Computed values

indium gallium telluride InGaTe2, sheet
functional: r2SCAN+D3(BJ)
theoretical energy gap: 1.75 eV

trigonal InGaPSb [P3m1]
functional: rSCAN
theoretical energy gap: 0.00 eV

1T-HfSe2 [P-3m1]
functional: r2SCAN+rVV10
theoretical energy gap: 0.81 eV
experimental value: band gap 1.31 eV (20 K, transmittance and thermoreflectance)

HfZrTaNbSe8 [P2/m], 1 + 1 superlattice
functional: LDA
theoretical energy gap: 0.00 eV

Li3OCl [Pm-3m]
functional: GW (G0W0 from PBE)
theoretical energy gap: 7.16 eV

tetragonal tungsten oxide WO3 [P4/nmm]
functional: GW (G0W0 from PBE)
theoretical energy gap: 1.15 eV
experimental value: WO3 (P21/c): band gap 2.7 eV (n-type)

tungsten selenide WSe2, sheet, two layers, parallel, Se over Se
functional: rev-vdW-DF2
theoretical energy gap: 1.45 eV

tetragonal titanium vanadium oxide TiVO4 [P-421m], 2 + 2 superlattice
functional: LDA
theoretical energy gap: 0.00 eV

tetragonal cobalt nickel germanide CoNiGe4 [P4/mmm]
functional: r²SCAN
theoretical energy gap: 0.00 eV

Bi2Se2Te, sheet, two layers, turned 180°, Se over Bi
functional: PBE0@PBE
theoretical energy gap: 1.77 eV

InAlAs2 [Pmc21]
functional: PBE
theoretical energy gap: 0.77 eV

zirconium sulfide ZrS2, sheet, two layers, turned 180°, S over Zr
functional: HSE06
theoretical energy gap: 1.83 eV

InGaSSe, sheet, two layers, turned 180°, Se over a hollow
functional: LDA
theoretical energy gap: 0.93 eV

monoclinic Fe2TeSeS2 [Pm], 2 + 2 superlattice
functional: GW (G0W0 from PBEsol)
theoretical energy gap: 0.66 eV

rhombohedral Al2Ga2SbAs3 [R3m]
functional: HSE06
theoretical energy gap: 0.42 eV

trigonal indium gallium aluminum nitride InGaAl2N4 [P3m1], 2 + 2 superlattice
functional: TASK
theoretical energy gap: 1.81 eV

rhombohedral Cs2SnBr3Cl3 [R-3m], 2 + 2 superlattice
functional: HSE06@PBE
theoretical energy gap: 2.94 eV

InTe, sheet, two layers, turned 180°, Te over In
functional: HSE06@PBE
theoretical energy gap: 1.47 eV

MoTe2, sheet, two layers, turned 180°, Te over Mo
functional: HSE06
theoretical energy gap: 1.44 eV

tetragonal cesium rubidium tin bromide CsRbSn2Br6 [P4/mmm], 2 + 2 superlattice
functional: PBE
theoretical energy gap: 0.64 eV

AsSbSe2Te, sheet, two layers, turned 180°, Se over Te
functional: PBE+D3
theoretical energy gap: 0.48 eV

CoPd [P-6m2], 1 + 1 superlattice
functional: r²SCAN
theoretical energy gap: 0.00 eV
experimental value: Pd0.5Co0.5 (alloy): band gap 0 eV (metallic, no gap)

orthorhombic Mn-Fe-Pt-Co compound MnFe3Pt2Co2 [Amm2]
functional: PBEsol
theoretical energy gap: 0.00 eV

orthorhombic CdSO4 [Cmcm]
functional: PBE0@PBE
theoretical energy gap: 5.46 eV